## PrRhI (space group P-3m1)
r²SCAN+rVV10 results
G: 16 GPa
Young's modulus E: 42 GPa

## Ba4 N4 V1 (space group P1̄, triclinic)
r²SCAN+rVV10 results
G: 18 GPa
Young's modulus E: 46 GPa

## HgCdSbBr (space group Pmma)
r²SCAN+rVV10 results
G: 8 GPa
Young's modulus E: 21 GPa

## Co1 Ni1 Sb6 (space group C2/m, monoclinic)
DFT-r2SCAN results
G: 51 GPa
Young's modulus E: 127 GPa

## ferroelectric orthorhombic hafnia
DFT-r2SCAN results
G: 119 GPa
Young's modulus E: 302 GPa
measured: HfO2 (P21/c): shear modulus 109.2 GPa (powder, sonic resonance at room temperature), Young's modulus 283.6 GPa (powder, sonic resonance at room temperature)

## Co3 Pt1 (space group Pm3̄m, cubic)
DFT-r2SCAN results
G: 101 GPa
Young's modulus E: 260 GPa

## F14 Nb2 Se1 (space group P2₁/c, monoclinic)
r²SCAN+rVV10 results
G: 6 GPa
Young's modulus E: 16 GPa

## Fe14 Ge1 Zn1 (space group Cmmm, orthorhombic)
DFT-r2SCAN results
G: 62 GPa
Young's modulus E: 166 GPa

## Ag4 In1 Mg3 (space group R3̄m, rhombohedral)
DFT-r2SCAN results
G: 30 GPa
Young's modulus E: 79 GPa

## Ru2Be2Ga (space group P4/mbm)
DFT-r2SCAN results
G: 130 GPa
Young's modulus E: 326 GPa

## Ni1 Pt1 Si2 (space group P2₁/m, monoclinic)
DFT-r2SCAN results
G: 86 GPa
Young's modulus E: 224 GPa

## Hf1 Rh1 Si1 (space group Pnma, orthorhombic)
DFT-PBEsol results
G: 107 GPa
Young's modulus E: 274 GPa